DFT results

r2SCAN meta-GGA gives Cu2Y2O5 in Pnn2 a volume of 13.2 Å³/atom. When Cu2Y2O5 (Pna21) is measured, the volume is 13.07 Å³/atom (diffraction). r2SCAN meta-GGA predicts that Pd2AgSi in Cmcm has a theoretical band gap of 0.00 eV. r²SCAN+rVV10 predicts that Cu2TlBr3 in Cmcm has a density of 6.08 g/cm³ and a cohesive energy of 3.04 eV/atom. DFT (PBE) predicts that K2AgSb in Cmcm has a theoretical band gap of 1.18 eV.